TiSiO₄ (space group #216) (initial structure: F4̄3m) was studied in AM05 (remark: doubtful), where its hole effective mass (harmonic mean over directions) equals 1.653 m0.
α-PbO (space group P4/nmm) (-1.5% biaxial strain in the (001) plane) was studied in rev-vdW-DF2, where its cell volume per atom equals 20.4 Å³ per atom. In the lab, unstrained PbO (P4/nmm) shows a volume of 19.83 Å³/atom (295 K, diffraction).
Within PBE+U, GaCoK₂F₇ (space group #74) is found to have an a-axis lattice constant of 7.611 Å, a lattice parameter b of 10.65 Å and a lattice constant c of 8.098 Å.
Mg3MnTe4 (space group P-4m2) was studied in DFT (PBE), where its a-axis lattice constant equals 4.561 Å, its lattice constant c equals 12.90 Å, its crystal density equals 3.949 g/cm3, its average distance from each atom to its closest neighbor equals 2.782 Å, its minimum first-shell distance around Mg equals 2.812 Å and its distance from magnesium to the furthest atom in its first coordination sphere equals 2.818 Å.